First-principles data

potassium tetrafluorogallate (space group I-4m2)
functional: DFT (PBE)
elastic constant C33: 25.47 GPa
elastic constant C44: 4.66 GPa

Janus SnSSe
functional: rev-vdW-DF2
elastic constant C33: 28.88 GPa
elastic constant C44: 10.29 GPa

InAlN2 (space group P3m1)
functional: PBEsol+D3(BJ)
elastic constant C33: 332.4 GPa
elastic constant C44: 58.79 GPa
Poisson's ratio (Voigt–Reuss–Hill average): 0.303
calculated Vickers hardness (empirical relation): 11.11 GPa
vL (polycrystal): 6.880 km s⁻¹
polycrystalline transverse sound velocity: 3.656 km s⁻¹

PbSnS₃ (space group R3m)
functional: DFT (LDA)
elastic constant C33: 39.82 GPa
elastic constant C44: 16.77 GPa

PbSi9 (space group I-4m2)
functional: GFN1-xTB (tight binding)
elastic constant C33: 109.9 GPa
elastic constant C44: 38.33 GPa

Mg₃STe₂ (space group I-4m2)
functional: DFT (PBE)
elastic constant C33: 45.62 GPa
elastic constant C44: 19.07 GPa
Poisson's ratio (Voigt–Reuss–Hill average): 0.342
vL (polycrystal): 4.203 km s⁻¹
polycrystalline transverse sound velocity: 2.060 km s⁻¹
Debye temperature from elastic constants: 221.3 K

4H-Si (space group P63/mmc)
functional: DFT (PBEsol)
elastic constant C33: 201.8 GPa
elastic constant C44: 50.52 GPa
Poisson's ratio (Voigt–Reuss–Hill average): 0.234
calculated Vickers hardness (empirical relation): 9.183 GPa
vL (polycrystal): 8.674 km s⁻¹
polycrystalline transverse sound velocity: 5.114 km s⁻¹
measured: Si (Fd-3m): Poisson's ratio = 0.23 (substrate), Vickers hardness = 12 GPa, longitudinal speed of sound = 8.929 km/s (298 K, quasi-isotropic); Si (cubic, Fd-3m): transverse speed of sound = 5.344 km/s (0 K)

ScAlN₂ (space group R-3m)
functional: DFT (PBE)
elastic constant C33: 492.6 GPa
elastic constant C44: 132.0 GPa

wurtzite AlSb (space group P63mc)
functional: DFT (PBEsol)
elastic constant C33: 110.7 GPa
elastic constant C44: 23.05 GPa
Poisson's ratio (Voigt–Reuss–Hill average): 0.276
calculated Vickers hardness (empirical relation): 4.311 GPa
vL (polycrystal): 4.699 km s⁻¹
polycrystalline transverse sound velocity: 2.616 km s⁻¹
measured: AlSb (F-43m): Poisson's ratio = 0.26 (polycrystal, 298 K), Knoop hardness = 4 GPa, longitudinal speed of sound = 4.85 km/s (298 K), transverse speed of sound = 2.84 km/s

Sn3SSeTe (space group P3m1)
functional: r2SCAN+rVV10
elastic constant C33: 39.00 GPa
elastic constant C44: 20.27 GPa
Poisson's ratio (Voigt–Reuss–Hill average): 0.301
vL (polycrystal): 3.236 km s⁻¹
polycrystalline transverse sound velocity: 1.727 km s⁻¹
Debye temperature from elastic constants: 190.0 K

CdZnTe2 (space group R3m)
functional: PBEsol+D3
elastic constant C33: 85.44 GPa
elastic constant C44: 15.68 GPa
Poisson's ratio (Voigt–Reuss–Hill average): 0.352
vL (polycrystal): 3.567 km s⁻¹
polycrystalline transverse sound velocity: 1.704 km s⁻¹
Debye temperature from elastic constants: 182.3 K

GaAl₂P₃ (space group P3m1)
functional: DFT (PBEsol)
elastic constant C33: 168.8 GPa
elastic constant C44: 42.16 GPa
Poisson's ratio (Voigt–Reuss–Hill average): 0.265
calculated Vickers hardness (empirical relation): 7.235 GPa
vL (polycrystal): 7.136 km s⁻¹
polycrystalline transverse sound velocity: 4.034 km s⁻¹

NbW₃Se₈ (space group P-6m2)
functional: GFN1-xTB (tight binding)
elastic constant C33: 88.58 GPa
elastic constant C44: 9.57 GPa

α-Al2O3 (space group R-3c)
functional: RPBE
elastic constant C33: 452.8 GPa
elastic constant C44: 135.6 GPa
measured: C33 = 502 GPa (sapphire, single crystal), C44 = 146 GPa (sapphire, 293 K)

C40 niobium disilicide (space group P6₂22)
functional: DFT (r2SCAN)
elastic constant C33: 469.4 GPa
elastic constant C44: 144.5 GPa
Poisson's ratio (Voigt–Reuss–Hill average): 0.176
vL (polycrystal): 8.261 km s⁻¹
polycrystalline transverse sound velocity: 5.180 km s⁻¹
Debye temperature from elastic constants: 695.5 K
measured: C33 = 468 GPa (single crystal, resonant ultrasound spectroscopy), C44 = 145.3 GPa (single crystal, resonant ultrasound spectroscopy), Poisson's ratio = 0.18 (single crystal, isotropic average of resonant ultrasound elastic constants), Debye temperature = 579 K (calorimetric, low-temperature specific heat)

PbCdS₂ (space group P4/mmm)
functional: rVV10
elastic constant C33: 123.7 GPa
elastic constant C44: 20.88 GPa

PdPtTe₂ (space group P-3m1)
functional: DFT (PBEsol)
elastic constant C33: 183.6 GPa
elastic constant C44: 18.81 GPa
Poisson's ratio (Voigt–Reuss–Hill average): 0.415
vL (polycrystal): 3.776 km s⁻¹
polycrystalline transverse sound velocity: 1.438 km s⁻¹
Debye temperature from elastic constants: 175.4 K

PbLaAlO₄ (space group I4mm)
functional: DFT (r2SCAN)
elastic constant C33: 214.8 GPa
elastic constant C44: 35.00 GPa
Poisson's ratio (Voigt–Reuss–Hill average): 0.342
vL (polycrystal): 5.384 km s⁻¹
polycrystalline transverse sound velocity: 2.641 km s⁻¹
Debye temperature from elastic constants: 376.2 K

Ag₃ClBr₂ (space group P-3m1)
functional: DFT (PBE)
elastic constant C33: 48.41 GPa
elastic constant C44: 8.38 GPa

barium aluminum tantalate (space group P4/mmm)
functional: DFT (PBE)
elastic constant C33: 211.5 GPa
elastic constant C44: 118.2 GPa
Poisson's ratio (Voigt–Reuss–Hill average): 0.226
vL (polycrystal): 6.362 km s⁻¹
polycrystalline transverse sound velocity: 3.786 km s⁻¹
Debye temperature from elastic constants: 528.6 K

ScY₂AlO₆ (space group R3)
functional: DFT (PBE)
elastic constant C33: 199.1 GPa
elastic constant C44: 72.08 GPa
Poisson's ratio (Voigt–Reuss–Hill average): 0.305
vL (polycrystal): 7.386 km s⁻¹
polycrystalline transverse sound velocity: 3.912 km s⁻¹
Debye temperature from elastic constants: 562.8 K

zinc iodide (space group P4₂/nmc)
functional: rVV10
elastic constant C33: 22.12 GPa
elastic constant C44: 9.64 GPa
Poisson's ratio (Voigt–Reuss–Hill average): 0.296

ScI3 (space group P-31m)
functional: PBE+D3(BJ)
elastic constant C33: 22.18 GPa
elastic constant C44: 5.28 GPa
Poisson's ratio (Voigt–Reuss–Hill average): 0.226

Li₂CuBr₃ (space group P-3m1)
functional: DFT (PBEsol)
elastic constant C33: 60.32 GPa
elastic constant C44: 13.30 GPa
Poisson's ratio (Voigt–Reuss–Hill average): 0.329
vL (polycrystal): 3.562 km s⁻¹
polycrystalline transverse sound velocity: 1.800 km s⁻¹
Debye temperature from elastic constants: 223.2 K

LuSi2TaO8 (space group I-4m2)
functional: DFT (LDA)
elastic constant C33: 514.1 GPa
elastic constant C44: 103.8 GPa
Poisson's ratio (Voigt–Reuss–Hill average): 0.303
vL (polycrystal): 7.378 km s⁻¹
polycrystalline transverse sound velocity: 3.925 km s⁻¹
Debye temperature from elastic constants: 594.2 K

MgCoTe2 (space group P-4m2)
functional: revPBE
remark: not the ground state; doubtful
elastic constant C33: 48.31 GPa
elastic constant C44: 16.84 GPa
largest local spin magnetic moment μ_spin: 2.429 μ_B
Poisson's ratio (Voigt–Reuss–Hill average): 0.339
vL (polycrystal): 3.546 km s⁻¹
polycrystalline transverse sound velocity: 1.750 km s⁻¹

wurtzite InSb (space group P63mc)
functional: r2SCAN+D3(BJ)
elastic constant C33: 93.46 GPa
elastic constant C44: 17.83 GPa
Poisson's ratio (Voigt–Reuss–Hill average): 0.282
calculated Vickers hardness (empirical relation): 3.384 GPa
vL (polycrystal): 3.610 km s⁻¹
polycrystalline transverse sound velocity: 1.988 km s⁻¹
measured: InSb (F-43m): Poisson's ratio = 0.298 (isotropic average of measured elastic constants), longitudinal speed of sound = 3.8 km/s, transverse speed of sound = 1.91 km/s (293 K); InSb (sphalerite, F-43m): Knoop hardness = 2.2 GPa (25 g load)

skippenite (Bi₂Se₂Te)
functional: rVV10
elastic constant C33: 45.60 GPa
elastic constant C44: 26.54 GPa

Zr₂SSe₃ (space group P3m1), on the lattice of Sn2SSe3
functional: PBE+D3(BJ)
elastic constant C33: 38.93 GPa
elastic constant C44: 12.69 GPa

InGa₂P₃ (space group I-4m2), on the lattice of InGa2As3
functional: DFT (PBEsol)
elastic constant C33: 84.02 GPa
elastic constant C44: 46.87 GPa
Poisson's ratio (Voigt–Reuss–Hill average): 0.152
vL (polycrystal): 4.925 km s⁻¹
polycrystalline transverse sound velocity: 3.156 km s⁻¹
Debye temperature from elastic constants: 355.4 K

CsGeBrI₂ (space group P4/mmm)
functional: DFT (r2SCAN)
elastic constant C33: 47.32 GPa
elastic constant C44: 11.59 GPa
Poisson's ratio (Voigt–Reuss–Hill average): 0.244
vL (polycrystal): 2.951 km s⁻¹
polycrystalline transverse sound velocity: 1.716 km s⁻¹
Debye temperature from elastic constants: 166.4 K

tungsten ditelluride (space group R3m)
functional: rev-vdW-DF2
elastic constant C33: 40.76 GPa
elastic constant C44: 16.94 GPa
Poisson's ratio (Voigt–Reuss–Hill average): 0.205